| crystal | symmetry | functional | result | experimental value |
|---|---|---|---|---|
| Ag5IO6 | R-3c | optB88-vdW | lattice constant a 5.946 Å; lattice constant c 32.848 Å | a = 5.937, c = 32.147 Å (diffraction) |
| Cs2AgVS4 | Fddd | r2SCAN+rVV10 | lattice constant a 5.812 Å; lattice constant b 13.916 Å; lattice constant c 23.981 Å | a = 5.846, b = 13.943, c = 24.241 Å (diffraction, on the paper's own axes) |